Computed values

[PBE] LaBiFe2O6 (space group R32), NM calculation (remark: doubtful: it includes the strain energy of another functional's geometry): energy relative to the ferromagnetic start = 631.6 meV per Fe atom
[PBEsol] Ta2O5 (space group I4/mmm): theoretical smallest direct gap = 1.590 eV [experiment: Ta2O5 (Amm2): band gap = 4.0 eV (powder, diffuse reflectance)]
[PBE+D3(BJ)] ordered Na0.5Li0.5H (space group P4/mmm) (remark: without LO-TO splitting): highest zone-center phonon frequency = 1080 cm⁻¹
[HSE03] double perovskite cesium sodium lanthanum chloride: theoretical smallest direct gap = 6.267 eV
[r2SCAN] Mn3AlB (space group Pm-3m), 10 GPa (remark: doubtful): volume = 12.0 Å³ per atom
[PBEsol] Zn2PbGeO6 (space group R3) (remark: doubtful): hole mass (harmonic mean over directions) = 2.110 m_e
[r2SCAN] Y2NbTe2S (space group P-3m1), in the unit cell of Y2SbTe2S: mean distance to the nearest neighbour = 2.885 Å, mean distance from the Nb site to its 6 nearest neighbours = 2.964 Å
[PW91] Na3Bi (space group Fm-3m) (remark: without LO-TO splitting): highest zone-center phonon frequency = 168 cm⁻¹
[r2SCAN] copper metastannate (space group R32): density = 6.765 g/cm³, mean distance to the nearest neighbour = 2.031 Å, lattice constant a = 5.235 Å, lattice constant c = 14.29 Å, mean distance from the Cu site to its 6 nearest neighbours = 2.127 Å
[PBE] TiCuAl (space group P3m1): theoretical band gap = 0.00 eV
[TPSS] Hf2Zr3Se10 (space group I4/mmm) (remark: doubtful): density of states within about 0.4 eV of the Fermi level = 0.393 states/eV per atom
[PBEsol] ScInAlN3 (space group Imm2), -0.5% uniaxial deformation along [001]: energy relative to the unstrained cell = 0.355 meV/atom, uniaxial stress, positive in tension = -1.816 GPa
[LDA] Co2ZrSi2 (space group I4/mmm), +2.25% shear, axes [100] and [001]: density of states within about 0.2 eV of the Fermi level = 0.520 states/eV per atom
[r2SCAN] CoPdSi (space group P-62m), NM calculation: density of states within about 0.4 eV of the Fermi level = 0.840 states/eV per atom
[PBE] BaSrAs4O12 (space group P2/m), in the unit cell of BaSrSb4O12: theoretical smallest direct gap = 1.426 eV
[mBJ] HfMoTiO6 (space group P3m1): largest spin moment on one atom = 1.811 μB
[HSE06@PBE] HfWO5 (space group Pmn2_1), (010) in-plane biaxial strain of +2%: theoretical smallest direct gap = 2.561 eV
[PBEsol] ZrWTe8 (space group P422): lattice constant a = 6.481 Å, lattice constant c = 6.874 Å, density = 7.454 g/cm³, mean distance to the nearest neighbour = 2.840 Å, shortest distance from W to its first shell of neighbours = 2.829 Å, longest distance from W to its first shell of neighbours = 2.829 Å
[GW (G0W0 from PBE)] ordered Hf0.5Ti0.5O2 (space group R-3m): theoretical smallest direct gap = 3.240 eV
[CHGNet 0.3.0 (machine-learned potential)] CsSb2Se6 (space group Fd-3m): volume = 34.0 Å³ per atom
[PBEsol] Ga3As2N, isolated sheet, in the unit cell of Ga3P2N: hole mass (harmonic mean over directions) = 0.531 m_e
[PET-OMat-S (machine-learned potential)] MgCdGe2O4 (space group R3m): volume = 14.6 Å³ per atom
[PBE+D3(BJ)] Bi4Sb2Te9 (space group C2/m), -4.5% uniaxial strain along [010], other dimensions held: mean distance to the nearest neighbour = 3.030 Å, shortest distance from Te to its first shell of neighbours = 2.973 Å, longest distance from Te to its first shell of neighbours = 3.223 Å
[r2SCAN] zinc-blende GaAs (space group F-43m), +3% biaxial strain in the (001) plane, other dimensions held: theoretical smallest direct gap = 0.357 eV [experiment: unstrained GaAs (zincblende, F-43m): band gap = 1.42 eV (297 K, earlier measurement quoted from literature)]